Calculated properties

| crystal | symmetry | system | theory | remark | highest zone-center phonon [cm-1] | experiment |
|---|---|---|---|---|---|---|
| InGaAlAs3 | Imm2 | - | PET-OMAD-S (machine-learned potential) | without LO-TO splitting | 352 | - |
| W2IrAg | Pmm2, No. 25 | - | PBEsol | without LO-TO splitting | 224 | - |
| MgAgSb | F-43m | - | PBEsol | without LO-TO splitting | 180 | - |
| TiTa2NbGe4 | I-4m2, No. 119 | - | PBEsol | without LO-TO splitting | 278 | - |
| AlB2-type yttrium diboride | - | +2% uniaxial deformation along [11-20] | r²SCAN | without LO-TO splitting | 646 | - |
| CsCl-type BePd | - | - | LDA | without LO-TO splitting | 387 | - |
| low cristobalite (silica) | - | at a pressure of 3 GPa | PET-OMAD-S (machine-learned potential) | without LO-TO splitting | 1128 | SiO2 (P41212) at ambient pressure: highest zone-centre phonon 1196 cm⁻¹ (powder, infrared spectroscopy) |
| NiB | Cmcm | - | PET-MAD-S 1.6 (machine-learned potential) | without LO-TO splitting | 732 | - |